DFT results

We ran DFT (PBEsol) on CdF2 [P3121] and found that its theoretical band gap is 2.1 eV. Measurements on CdF2 (Fm-3m) find a band gap of 8.0 eV (approximate). We ran AM05 on orthorhombic NbWMo5 [Fmm2, No. 42] (+1.6% uniaxial deformation along [001]) and found that its theoretical band gap is 0.0 eV. When LaLuO3 [P3m1] is calculated with DFT (PBEsol), the theoretical band gap is 4.0 eV. When LaLuO3 (Pnma) is measured, the optical gap is 5.6 eV (at an unstated temperature, on a single crystal). We ran HSE06 hybrid DFT on trigonal In5GaN6 [P3m1, No. 156] (+1% uniaxial deformation along [0001]) and found that its theoretical band gap is 0.7 eV. We ran PBE0@PBE on monoclinic SnSi11 [Cm, No. 8] (-1.5% uniaxial deformation along [001]) and found that its theoretical band gap is 1.6 eV. We ran DFT (PBEsol) on trigonal CuInO2 [P3m1, No. 156] (+2% uniaxial deformation along [0001]) and found that its theoretical band gap is 0.0 eV. When cubic Sc3AlSi [Pm-3m, No. 221] is calculated with DFT (PBE), the theoretical band gap is 0.0 eV. When tetragonal CuZn4O5 [I-4m2, No. 119] is calculated with AM05, the theoretical band gap is 0.0 eV.